Compound & Symmetry & Case & Theory & Mean atomic volume [Å^3/atom] & lab value \\
\hline
Ag2AlGaS4 & I-4 & - & PBEsol+D3(BJ) & 20.2 & - \\
Au4Sn3 & I4/mmm & - & DFT-PBEsol & 21.0 & - \\
Cs2SiH6 & Fm-3m & - & DFT-r2SCAN & 17.2 & - \\
Al3P2As & Imm2 & - & DFT-PBEsol & 21.2 & - \\
InS & F-43m & - & r2SCAN+D3(BJ) & 30.0 & InS (Pnnm): volume 23.29 Å³/atom (diffraction) \\
RhIr & P-3m1 & - & DFT-PBEsol & 13.8 & - \\
Cu2InAlTe4 & I-4 & - & HSE12 & 29.0 & - \\
ordered ScAl0.25Ga0.75 & Cm & at p = 10 GPa & PET-OMAD-S (machine-learned potential) & 17.1 & - \\
Y2ScMg & P4mm & - & DFT-PBEsol & 26.9 & - \\
ZnIn2SnSb4 & I-42m & - & PBEsol+D3(BJ) & 31.7 & - \\
ordered K0.5Na0.5C & Pmmn & - & PET-OMat-S (machine-learned potential) & 20.5 & - \\
Cs2HgF5 & P4/mmm & - & DFT-PBEsol & 23.1 & - \\